DFT results

Crystal; Space group; System; Functional; Remark; Result; measured
ordered In0.5Ga0.5Se; R3m; two-dimensional (2D) nanosheet, thickness of 2 layers; PET-OMat-S+D3(BJ) (machine-learned potential); -; energy of cleavage 0.32 J/m2; -
B1 CsCl (110) surface; -; 7.3 Å thick film; GGA-PBEsol; -; E_vac − E_VBM 5.36 eV; CsCl (Pm-3m): ionisation energy = 7.71 eV (photoelectric threshold)
Au1 Cd3 (111) surface; Pm-3m; 4.9 Å thick film; GGA-PBEsol; doubtful; electronic density of states near the Fermi level (within about 0.2 eV) 0.527 states/eV per atom; -
TiTaCN; R3m; (11-20) surface, 6.1 Å film; GGA-PBEsol; -; vacuum work function 3.90 eV; -
Al2 C1 S1 (11-20) surface; R3m; 13.8 Å thick film; HSEsol; -; E_vac − E_VBM 5.28 eV; -
Zn7Hg2S3Te6; Cm; -; r²SCAN0; doubtful: it includes the strain energy of another functional's geometry; enthalpy of mixing ΔH_mix from the P3m1 end members Hg3STe2 and Zn3STe2 7.276 meV atom⁻¹; -
ilmenite NiTiO3 (0001) surface; R-3; 13.8 Å thick film; PBEsol+U; -; maximum spin magnetic moment on a single atom 1.716 μ_B; -
3R-WS2; R3m; sheet, 2 layers; GGA-PBE; doubtful; conduction band minimum below the vacuum level 3.84 eV; -
As2 Cd1 K1 Y1; Cmc21; -; PET-MAD-S 1.6 (machine-learned potential); -; V/N 26.9 Å³ per atom; -
Hf2 N5 Nb1 Zr2; R3m; neutral N vacancy (next to 3 Nb and 3 Zr), supercell size: 40 atoms; GGA-PBE; -; "average outward displacement of the defect's nearest neighbors 0.011 Å; maximum host-atom displacement 0.036 Å"; -
Ge3 Si2 Sn1; P1; -; GGA-PBEsol; -; calculated gap between the highest occupied and lowest unoccupied levels 0.000 eV; -
C1 Ca1 F1 K1 O3 (11-20) surface; P-6m2; 10.3 Å thick film; GGA-PBE; -; "mean NN distance 1.788 Å; film thickness measured between the outermost atomic centers 9.768 Å; minimum distance between any two atoms 1.273 Å"; -
C15 Laves phase BaPd2; Fd-3m; neutral Ba vacancy, 24-atom simulation cell, Ba-rich chemical potentials; r²SCAN+rVV10; doubtful: it includes the strain energy of another functional's geometry; defect formation enthalpy ΔHf 2.12 eV; -
Hg4TeSe3; P-43m; -; GGA-PBE; doubtful; "Hill-averaged shear modulus GH 11.35 GPa; Young's modulus (Voigt–Reuss–Hill average) 31.12 GPa; ν (Hill average) 0.370; vL (polycrystal) 2.708 km s⁻¹; transverse wave speed cT in a polycrystalline solid 1.228 km s⁻¹; θD from elastic constants 129.6 K"; -
3R-MoTe2; R3m; sheet, 3 layers; rVV10; doubtful; conduction band minimum below the vacuum level 4.13 eV; MoTe2 (P63/mmc): electron affinity = 4.14 eV (film, 5.6 nm, UPS valence edge combined with the Tauc gap)
α-PbO2-type GeO2 (100) surface; -; 8.6 Å thick film; r²SCAN; -; conduction band minimum below the vacuum level 6.36 eV; -
H6 Li1 Sr1 Ti1; F-43m; -; HSE03; doubtful; calculated largest energy gap near the Fermi level 1.860 eV; -
ordered Si0.875Ge0.125; P-43m; neutral Ge vacancy, 32-atom simulation cell, Ge-rich chemical potentials; GGA-PBEsol; -; defect formation enthalpy ΔHf 3.63 eV; -
ordered InSe0.75S0.25; Cm; -; r²SCAN+D3(BJ); -; "cell length a 34.20 Å; lattice constant b 3.986 Å; lattice constant c 6.899 Å; mass density 5.250 g cm⁻³; mean NN distance 2.600 Å; conventional unit-cell parameter β 101.6 degrees"; -
Cs1 O6 Os2; I41/amd; -; GGA-PBE; doubtful: the average over energy may be far from the value at the Fermi level itself, and can even change the other way; electronic density of states near the Fermi level (within about 0.4 eV) 0.598 states/eV per atom; -
ordered Ga0.2Al0.8As0.8Sb0.2; R3m; -; PET-MAD-S 1.6 (machine-learned potential); -; formation enthalpy -0.48 eV/atom; -
Ge1 In1 O7 Si1 Y1; P1; -; GGA-PBEsol; doubtful: it includes the strain energy of another functional's geometry; formation enthalpy -2.46 eV/atom; -
Ge1 Ni1 Pd1 Si1 (010) surface; P21/m; 3.4 Å thick film; PET-OMat-S (machine-learned potential); -; γ_surf 0.98 J/m2; -
Au2 O3 (010) surface; Fdd2; 6.4 Å thick film; DFT-LDA; doubtful: it includes the strain energy of another functional's geometry; γ_surf 1.60 J/m2; -